Computed values

Formula & Symmetry & Case & experimental value & Method & Result \\
\hline
BaSrAgAs & F-43m, no. 216 & - & - & r2SCAN meta-GGA & strong-absorption edge at α = 10 × 10⁴ cm⁻¹ 0.820 eV; optical reflectivity at a wavelength of 589 nm 27.90 %; refractive index n (λ = 589 nm) 2.641; k at 589 nm 1.181; refractive index n (λ = 193 nm) 1.110; k at 193 nm 1.785 \\
Nb4VCu5 & P4/mmm, no. 123 & - & - & GAM & computed energy gap 0.00 eV \\
Nb6MoPd & I4/mmm, no. 139 & (110)-plane biaxial strain: -1% & - & r2SCAN meta-GGA & mean atomic volume 17.1 Å³/atom \\
CuAu-ordered GaP0.5As0.5 & P-4m2, no. 115 & - & GaP0.5As0.5 (alloy, F-43m): band gap 2.0 eV (300 K) & HSE06 hybrid DFT & computed energy gap 1.79 eV \\
In8N3As4Bi & P3m1, no. 156 & - & - & HSE06 hybrid DFT & computed energy gap 0.00 eV \\
3R-molybdenum diselenide & - & - & MoSe2 (2H, P63/mmc): smallest direct gap 1.69 eV (single crystal, 77 K, A exciton series limit, E perpendicular to c, exciton absorption series) & vdW-DF-cx & computed smallest direct gap 1.578 eV \\
Sn4Zn2Se5Te & P3m1 & - & - & HSE06 hybrid DFT & computed smallest direct gap 1.081 eV \\
ordered In0.25Al0.75As & Pmmm, no. 47 & - & - & DFT (PBEsol) & ρ 5.315 g/cm³; mean nearest-neighbour (NN) spacing 2.635 angstrom \\